According to DFT-PBEsol, Ag3CuAl4Te8 (space group P-4) has a calculated energy band gap of 1.07 eV. At the DFT-PBEsol level, IrPtCo6Si4 (space group Pm) (under biaxial strain of +1% in the (001) plane, other dimensions fixed) shows a nearest-neighbor distance averaged over all atoms of 2.304 Å, a shortest Ir–neighbor distance in the first coordination shell of 2.408 Å and a longest Ir–X distance (X = first-shell neighbor) of 2.732 Å. According to DFT (r2SCAN), Ca4NiPd3Zn2 (space group C2) has a bulk modulus B of 68 GPa. At the DFT (r2SCAN) level, Mn6FeAlO2 (space group Fm-3m) shows a density of 5.910 g/cm³, a nearest-neighbor distance averaged over all atoms of 2.148 Å, a unit-cell parameter a of 7.934 Å and an average of the 12 shortest interatomic distances from the Al site of 2.805 Å. According to HSE03, α-CaF2 (biaxially strained by -3% in the (110) plane) has a calculated lowest direct bandgap of 9.415 eV and a mh* (harmonic average over directions) of 1.840 m_0. As measured, unstrained CaF2 (fluorite, Fm-3m) has a smallest direct gap of 11.7 eV (single crystal, Γ15-Γ1 interband transition, above exciton peak, reflection spectra). According to DFT-PBEsol, ZrO2 (space group Pbcn) has a V/N of 12.2 Å^3/atom. In experiments on ZrO2 (P21/c), the volume is 11.73 Å³/atom (298 K, diffraction). At the optPBE-vdW level, ZrPt4Se8Te2 (space group P3m1) shows a density of states N(E) averaged over approximately EF ± 0.4 eV of 0.294 states/eV per atom. At the hybrid DFT (HSE06) level, HfRh4In2Si (space group P4/mmm) shows a calculated energy band gap of 0.00 eV. According to GW (G₀W₀@r2SCAN), C2H12F6N2Si (space group C2/c) has a calculated energy band gap of 11.25 eV. At the DFT (r2SCAN) level, MgLa2GeO6 (space group R-3) shows a formation energy from the elements of -3.18 eV atom⁻¹. According to DFT (LDA), S (space group C2/m) (at 6 GPa) has a calculated energy band gap of 0.00 eV. When S (Fddd) at ambient pressure is measured, the band gap is 2.5 eV. According to WC, SnMg5Se4Te2 (space group P3m1) has a calculated lowest direct bandgap of 1.544 eV. According to DFT (r2SCAN), SrSbVO5 (space group P-1) (biaxially strained by -1% in the (100) plane) has an electron band mass of 2.47 m_0. At the DFT (r2SCAN) level, Y2Ni2In (space group Immm) shows a density of states N(E) averaged over approximately EF ± 0.2 eV of 0.679 states/eV per atom. According to mBEEF, RuAlC (space group P21/m) (remark: doubtful: it includes the strain energy of another functional's geometry) has a formation energy from the elements of 0.34 eV atom⁻¹. According to DFT (r2SCAN), Ta4CdC3 (space group P63/mmc) has a formation energy from the elements of -0.60 eV atom⁻¹. At the HSEsol level, WMoIr2Ni4 (space group Amm2) shows a density of states N(E) averaged over approximately EF ± 0.2 eV of 0.491 states/eV per atom. At the DFT (r2SCAN) level, YRu4Si6 (space group I-42m) shows a V/N of 16.1 Å^3/atom. At the MACE-MPA-0 (machine-learned potential) level, Sc2AlBN4 (space group Pm) shows a formation energy from the elements of -1.30 eV atom⁻¹. At the DFT (r2SCAN) level, Au4Ag4Ge (space group I4/mmm) (at the lattice parameters of Au4Ag4Sn) shows a density of states N(E) averaged over approximately EF ± 0.2 eV of 0.285 states/eV per atom. At the SevenNet-0+D3(BJ) (machine-learned potential) level, ZrSi3S8 (space group P-3m1) shows a V/N of 19.7 Å^3/atom. At the DFT-PBEsol level, CaAgTeF (space group P4/nmm) (under uniaxial strain of +0.5% in the [001] direction) (remark: doubtful) shows a mh* (harmonic average over directions) of 0.410 m_0. According to DFT (r2SCAN), Cu6PbWS8 (space group F-43m) has a V/N of 20.2 Å^3/atom. At the DFT (r2SCAN) level, W2Mo2CrN5 (space group P3m1) (P3m1 atomic arrangement with 14% mixed pairs) shows a density of 11.54 g/cm³, a nearest-neighbor distance averaged over all atoms of 2.137 Å, a unit-cell parameter a of 2.839 Å and a unit-cell parameter c of 28.09 Å.